Formula	Space group	measured	Method	Calculated largest eigenvalue gap in the neighborhood of the Fermi level [eV]	Calculated ε(lowest unoccupied) − ε(highest occupied) [eV]	max. atomic spin moment m_s [μB]
GeCu2O4	No. 15	GeCu2O4 (I41/amd): ordered moment 0.89 μB (for Cu, roughly, at 2 K, by neutron diffraction, on a powder)	MN15	4.646	4.646	0.712